DFT results

crystal  symmetry  case  method  remark  result  expt.
ordered Sc₀.₆₂₅In₀.₂₅Ga₀.₁₂₅N  Cm  uniaxial [100] strain of +1.5%, laterally clamped  LAK  -  mean electron effective mass 0.48 electron masses  -
As₂GePb  R3m  -  PBE+D3  doubtful: it includes the strain energy of another functional's geometry  formation energy 0.11 eV per atom  -
FeO₄PdRb₃  Cmcm  -  DFT-r2SCAN  -  largest spin moment on one atom 2.830 μB  -
AlBNP  R3m  (0001) in-plane biaxial strain of +1%  DFT-PBEsol  -  energy relative to the unstrained cell 2.954 meV/atom; mean in-plane stress, positive in tension 4.185 GPa  -
BInNSb  P3m1  (0001) in-plane biaxial strain of +1.2%  DFT-PBEsol  -  volume 17.5 Å³ per atom  -
wurtzite zinc sulphide  P6₃mc  -  PBE0@PBE  -  theoretical band gap 4.20 eV  band gap 3.91 eV (2H, 2 K, gap at Gamma)
Mn3Si  Pm-3m  -  DFT-PBEsol  -  density of states within about 0.2 eV of the Fermi level 1.010 states/eV per atom; mean Fermi velocity 1.993 10⁵ m/s; spin polarisation near the Fermi level 63.86 %; shear modulus (Hill average) 75.82 GPa; Young's modulus (Hill average) 205.4 GPa; elastic constant C11 265.7 GPa  -
ordered Co₂Hf₀.₅Zr₀.₅Si₂  C2/m  ε_biax = +2% in the (010) plane, all other strains zero  DFT-r2SCAN  -  mean distance to the nearest neighbour 2.374 Å; shortest distance from Zr to its first shell of neighbours 2.908 Å; longest distance from Zr to its first shell of neighbours 3.107 Å  -
AlN₂Y  P3m1  -  PBE0@PBE  -  theoretical band gap 3.50 eV  -
Ge₂Li₂MgSn  R3m  (0001) in-plane biaxial strain of +0.8%  PET-MAD-S 1.6 (machine-learned potential)  -  volume 21.3 Å³ per atom  -
TiRu  R-3m  -  SevenNet-0 (machine-learned potential)  -  volume 15.6 Å³ per atom  TiRu (Pm-3m): volume 14.42 Å³/atom (diffraction)
cinnabar (HgS)  P3221  -2% biaxial strain in the (0001) plane  PBE+D3(BJ)  -  hole mass (harmonic mean over directions) 1.318 m_e; energy relative to the unstrained cell 2.513 meV/atom; mean in-plane stress, positive in tension -0.849 GPa  -
SnGe3TeSe3  Pm  +0.8% biaxial strain in the (001) plane  optB86b-vdW  doubtful  mean electron effective mass 0.41 electron masses  -
NaLuS₂ (sodium lutetium sulfide)  R-3m  sheared by +2.4% between the [1-100] and [11-20] axes  DFT-PBE  -  lowest optical phonon at the zone centre (negative if imaginary) 109.4 cm⁻¹  -
rocksalt hafnium mononitride  Fm-3m  (001) in-plane biaxial strain of +1.5%  MACE-MPA-0 (machine-learned potential)  without LO-TO splitting  highest zone-center phonon frequency 401 cm⁻¹  -
O₆SeW  P4/mmm  P = 3 GPa  DFT-PBE  -  volume 13.0 Å³ per atom  -
α-rhombohedral boron  -  +1.5% strain applied along the [1-100] axis  DFT-PBEsol  -  lowest optical phonon at the zone centre (negative if imaginary) 488.1 cm⁻¹  -
cubic cesium silver indium bromide  -  -  DFT-PBE  -  theoretical band gap 0.21 eV  optical gap 2.36 eV (powder, diffuse reflectance)
GeSi3O8  C2  -  HSE06@PBE  -  theoretical band gap 6.58 eV  -
CoNi₂Si₆  I4/mmm  -  DFT-r2SCAN  -  density of states within about 0.2 eV of the Fermi level 0.144 states/eV per atom  -
KLaSn2O6  P4/mmm  -  CHGNet 0.3.0 (machine-learned potential)  -  bulk modulus 143 GPa  -
Ni5AuSn2  Amm2  -  DFT-PBEsol  -  lattice constant a 4.305 Å; lattice constant b 5.481 Å; lattice constant c 9.111 Å; density 11.24 g/cm³; mean distance to the nearest neighbour 2.571 Å; shortest distance from Ni to its first shell of neighbours 2.560 Å  -
AgRu  Pmmn  -  PW91  doubtful: it includes the strain energy of another functional's geometry  energy relative to the P-6m2 order -98.28 meV/atom  -
BBrN₂Sr₂  R-3m  (0001) in-plane biaxial strain of -2%  revPBE+D3(BJ)  -  energy relative to the unstrained cell 5.055 meV/atom; mean in-plane stress, positive in tension -1.935 GPa  -
IMgPZn  -  2D sheet, uniaxial strain of +1% in the sheet plane, transverse to the shortest primitive vector  DFT (LDA)  -  theoretical band gap 0.88 eV  -
SbSeI  Pnma  +2.4% biaxial strain in the (100) plane, other dimensions held  PBE+D3(BJ)  -  mean distance to the nearest neighbour 2.820 Å; shortest distance from Sb to its first shell of neighbours 2.647 Å; longest distance from Sb to its first shell of neighbours 3.165 Å  -
ordered Ga₀.₂₅Al₀.₇₅N  Pm  (010) in-plane biaxial strain of +2%  DFT-r2SCAN  -  static dielectric constant 8.9  -
NaNbS₂  P6₃/mmc  (10-10) in-plane biaxial strain of -1.5%  DFT-PBE  doubtful  mean electron effective mass 0.60 electron masses  -
ordered AlSb₀.₆As₀.₄  I-4m2  -  PET-MAD-S 1.6 (machine-learned potential)  -  lowest optical phonon at the zone centre (negative if imaginary) 57.05 cm⁻¹  -
CoIrTi  Imma  -  SevenNet-l3i5 (machine-learned potential)  -  bulk modulus 203 GPa  -
Co2RuAl  Fm-3m  -  LAK  doubtful: it includes the strain energy of another functional's geometry  formation energy -0.28 eV per atom  -
Co₃O₆Pd₂Pt  C2/m  P = 5 GPa  PW91  -  volume 10.3 Å³ per atom  -